{"compound": "monoclinic HfSn₃Se₄S₄", "space_group": "Pm", "system": "4 + 4 superlattice", "method": "PBE+D3(BJ)", "atomic volume [Å3/atom]": 24}
{"compound": "monoclinic PdNiSe₄", "space_group": "P2/m", "method": "DFT (PBE)", "atomic volume [Å3/atom]": 20}
{"compound": "HfTiGe2Si2", "space_group": "P2", "system": "2 + 2 superlattice", "method": "DFT (PBE)", "atomic volume [Å3/atom]": 16}
{"compound": "tetragonal ZrNbHfCN₂", "space_group": "P4/mmm", "system": "1 + 1 superlattice", "method": "DFT (PBE)", "atomic volume [Å3/atom]": 12}
{"compound": "HfZrCl8", "space_group": "P2", "system": "1 + 1 superlattice", "method": "MACE-MPA-0+D3(BJ) (machine-learned potential)", "atomic volume [Å3/atom]": 28}
{"compound": "tetragonal In₂GaAlSb₂As₂", "space_group": "P4̄m2", "system": "4 + 4 superlattice", "method": "DFT (PBEsol)", "atomic volume [Å3/atom]": 28}
{"compound": "rhombohedral Mg₂SSe", "space_group": "R3m", "method": "DFT (PBEsol)", "atomic volume [Å3/atom]": 24}
{"compound": "tetragonal Sr₂NbTiO₆", "space_group": "P4/mmm", "method": "SevenNet-0 (machine-learned potential)", "atomic volume [Å3/atom]": 13}
{"compound": "monoclinic PdIrCo₄Pt₂", "space_group": "P2/c", "system": "2 + 2 superlattice", "method": "SevenNet-0 (machine-learned potential)", "atomic volume [Å3/atom]": 13}
{"compound": "Pt2GeSi", "space_group": "Pmc21", "method": "r2SCAN meta-GGA", "atomic volume [Å3/atom]": 16}
{"compound": "orthorhombic LaTeCl", "space_group": "Pnma", "method": "MACE-MPA-0 (machine-learned potential)", "atomic volume [Å3/atom]": 29}
{"compound": "hexagonal LaBr₃", "space_group": "P6₃/m", "method": "DFT (PBEsol)", "atomic volume [Å3/atom]": 30, "expt.": "volume = 30.98 Å³/atom (diffraction)"}
{"compound": "ZrAlFe4", "space_group": "Pmma", "system": "2 + 2 superlattice", "method": "EAM (force field)", "atomic volume [Å3/atom]": 14}
{"compound": "tetragonal CaLa", "space_group": "P4/nmm", "system": "2 + 2 superlattice", "method": "PBE+D3", "atomic volume [Å3/atom]": 38}
{"compound": "tetragonal NbTe₄", "space_group": "P4/mcc", "method": "DFT (PBE)", "atomic volume [Å3/atom]": 30, "expt.": "volume = 28.88 Å³/atom (diffraction)"}
{"compound": "trigonal CsKSn₂P₂", "space_group": "P3m1", "system": "1 + 1 superlattice", "method": "DFT (PBEsol)", "atomic volume [Å3/atom]": 31}
{"compound": "Al2Ga2SbAs3", "space_group": "P3m1", "system": "4 + 4 superlattice", "method": "PET-MAD-S 1.6 (machine-learned potential)", "atomic volume [Å3/atom]": 24}
{"compound": "hexagonal WMoS₄", "space_group": "P6̄m2", "method": "SevenNet-0+D3(BJ) (machine-learned potential)", "atomic volume [Å3/atom]": 17}
{"compound": "hexagonal MgScAu₆", "space_group": "P6̄m2", "system": "1 + 1 superlattice", "method": "r2SCAN meta-GGA", "atomic volume [Å3/atom]": 18}
{"compound": "monoclinic LaScTa₂O₈", "space_group": "Cm", "method": "DFT (PBEsol)", "atomic volume [Å3/atom]": 13}
{"compound": "rhombohedral InBNSb", "space_group": "R3m", "method": "DFT (PBE)", "atomic volume [Å3/atom]": 18}
{"compound": "orthorhombic TiVSi₂", "space_group": "Immm", "method": "DFT (PBEsol)", "atomic volume [Å3/atom]": 13}
{"compound": "tetragonal SnSiO₄", "space_group": "I4̄", "method": "DFT (PBE)", "atomic volume [Å3/atom]": 19}
{"compound": "tetragonal ThNCl", "space_group": "P4/nmm", "method": "r2SCAN meta-GGA", "atomic volume [Å3/atom]": 20}
{"compound": "orthorhombic TaNbCN", "space_group": "Pmm2", "system": "3 + 3 superlattice", "method": "MACE-MPA-0 (machine-learned potential)", "atomic volume [Å3/atom]": 11}
{"compound": "trigonal AgAuNi₂Pd₂Sn₂", "space_group": "P3m1", "system": "2 + 2 superlattice", "method": "DFT-LDA", "atomic volume [Å3/atom]": 17}
{"compound": "tetragonal Cs₂Sn₂IBr₄Cl", "space_group": "P4/mmm", "system": "2 + 2 superlattice", "method": "PET-OMat-S (machine-learned potential)", "atomic volume [Å3/atom]": 42}
{"compound": "CoPdNi2", "space_group": "P2/m", "method": "PET-OMat-S (machine-learned potential)", "atomic volume [Å3/atom]": 12}
{"compound": "Co2Ir2NiCu3", "space_group": "P1", "system": "2 + 2 superlattice", "method": "MACE-MPA-0 (machine-learned potential)", "atomic volume [Å3/atom]": 12}
{"compound": "Cu2Sb-type MnAlGe", "space_group": "P4/nmm", "method": "SevenNet-0 (machine-learned potential)", "atomic volume [Å3/atom]": 15, "expt.": "volume = 15.15 Å³/atom (diffraction)"}
{"compound": "tetragonal CsRbBr₂", "space_group": "P4/mmm", "system": "1 + 1 superlattice", "method": "r2SCAN meta-GGA", "atomic volume [Å3/atom]": 38}
{"compound": "MnCrNi2As2", "space_group": "Pm", "system": "2 + 2 superlattice", "method": "DFT (PBEsol)", "atomic volume [Å3/atom]": 13}